According to rVV10, HfOHI [R-3m] has a formation energy from the elements of -1.76 eV per atom.
At the r2SCAN level, Rb$_{2}$HgBr$_{3}$Cl [Cm] (remark: doubtful: two programs disagree under PBEsol) shows a directional harmonic mean hole mass ⟨1/m$_{h}$*⟩⁻¹ of 1.640 m0.
According to GFN1-xTB (tight binding), wurtzite InN [P63mc] (-2.4% uniaxial strain along [11-20], other dimensions held) has an E(ε) − E(0) of 3.766 meV/atom and an axial stress under uniaxial loading (tensile positive) of -2.937 GPa.
According to PBEsol, CsK$_{2}$Tl$_{2}$H$_{5}$ [C2/m] has a formation energy from the elements of 0.05 eV per atom.
At the r2SCAN level, BaSr2CaSe4 [P2/m] shows a formation energy from the elements of -2.33 eV per atom.
According to HSE06, cubic perovskite BaMoO3 [Pm-3m] (+2.4% biaxial strain in the (001) plane) has a lowest zone-centre optic mode frequency (negative when imaginary) of 132.5 cm-1.
According to PBEsol, PdGa [Pm$\bar{3}$m] has a DOS near E$_{F}$ (about ±0.4 eV) of 0.347 states/eV per atom and a highest zone-center phonon frequency of the computed cell of 194.7 cm-1.
According to r2SCAN, BaMgSiSn$_{2}$ [I$\bar{4}$m2] (using the BaMgGaSn$_{2}$ cell parameters) has a lowest zone-centre optic mode frequency (negative when imaginary) of 47.35 cm-1.
At the AK13 level, Zr3GeO8 [P-43m] shows an electron band mass of 4.00 m0.
According to r²SCAN+SOC, C$_{7}$Si [R3m] has a formation energy from the elements of 0.34 eV per atom.
At the M06-SX level, CdB$_{2}$PbO$_{6}$ [R$\bar{3}$] ((10$\bar{1}$0) in-plane biaxial strain of -1.2%) shows a calculated E$_{g}$ of 3.45 eV.
According to TASK, Na2CaSnSTe3 [Cm] has a calculated lowest direct band-gap energy E$_{dir}$ of 2.132 eV.
According to r2SCAN, LiAgGa$_{2}$Te$_{4}$ [I$\bar{4}$] (+3.6% [110] uniaxial strain) has a lowest zone-centre optic mode frequency (negative when imaginary) of 37.46 cm-1.
At the SevenNet-0 (machine-learned potential) level, Sc$_{2}$HfTe$_{4}$ [Cmmm] shows a mean atomic volume of 28.0 Å³ per atom.
At the PBEsol level, Au$_{2}$Cu [I4/mmm] shows a ρλ figure of merit for basal-plane transport of 8.476 10⁻¹⁶ Ω m² and a ρ$_{0λ}$ along c of 8.935 10⁻¹⁶ Ω m².
At the MS1 level, Ge-I (at p = 2 GPa) shows a mean atomic volume of 22.3 Å³ per atom. Experiment gives Ge (Fd-3m) at ambient pressure a volume of 22.63 Å³/atom (diffraction).
According to LDA, MgNi$_{2}$Si$_{2}$ [I4/mmm] has a mean atomic volume of 13.4 Å³ per atom.
According to HSE06, MgAg$_{2}$SnS$_{4}$ [P$\bar{4}$2m] has a calculated E$_{g}$ of 1.63 eV.
At the PET-OMat-S (machine-learned potential) level, half-Heusler ZrCoSb [F$\bar{4}$3m] shows an isotropic average of the lattice thermal conductivity tensor at 300 K of 20.82 W m⁻¹ K⁻¹ and a direction-averaged lattice contribution to the thermal conductivity at 300 K with every element isotopically pure of 22.02 W m⁻¹ K⁻¹. Experiment gives ZrCoSb (F-43m) a thermal conductivity of 21 W/(m K) (polycrystal, 300 K).
At the PET-MAD-S 1.6 (machine-learned potential) level, Zr$_{3}$ScV$_{4}$Ge$_{4}$ [I4mm] shows a formation energy from the elements of -0.73 eV per atom.
According to GW (G₀W₀@PBE), ordered AlAs$_{0.25}$P$_{0.75}$ [P3m1] has a calculated lowest direct band-gap energy E$_{dir}$ of 2.869 eV.
At the r2SCAN level, VMnIrPt [Pmmm] (remark: doubtful) shows a mean atomic volume of 14.1 Å³ per atom.
At the PBEsol+D3(BJ) level, ordered Cs$_{1.5}$Rb$_{0.5}$S [P$\bar{4}$m2] shows a directional harmonic mean hole mass ⟨1/m$_{h}$*⟩⁻¹ of 1.767 m0.
According to PET-OMat-S (machine-learned potential), K2SiCl6 [Fm-3m] has a v$_{L}$ (polycrystal) of 3.071 km s⁻¹, a transverse acoustic velocity v$_{T}$ in polycrystalline form of 1.770 km s⁻¹ and a Debye temperature from elastic constants of 195.2 K.